Calculated properties

Compound  Symmetry  experiment  Theory  Remark  E_form [eV per atom]
InGaBP3  Cm, no. 8  -  HSE06  -  -0.25
dichromium carbide  Fddd, no. 70  -  PET-OMat-S (machine-learned potential)  -  0.00
In2Ga4Te5Se  Cm, no. 8  -  r2SCAN+D3(BJ)  -  -0.45
HfMn2  P6_3/mmc, no. 194  formation enthalpy -61 kJ/mol (give or take 0.021, by direct synthesis calorimetry)  PBEsol  -  -0.30
TiNbAu8  P4/m, no. 83  -  LDA  doubtful: it includes the strain energy of another functional's geometry  -0.19
U2W  I4/mmm, no. 139  -  r2SCAN+SOC  doubtful: it includes the strain energy of another functional's geometry  0.22
Ni9Si2Sb  P4/mmm, no. 123  -  rVV10  -  -0.27
Ba5Ta3NbO15  P3m1, no. 156  -  r²SCAN  -  -3.33
Hf3GaN2  P6_3/mmc, no. 194  -  PBEsol  -  -1.43
Mg3YScCo2  C2/m  -  PBEsol  -  -0.14
La3P2  R-3m, no. 166  -  WC  doubtful: it includes the strain energy of another functional's geometry  -1.19
Hf5TiRh4  P4/mmm  -  HSE06  doubtful: it includes the strain energy of another functional's geometry  -0.80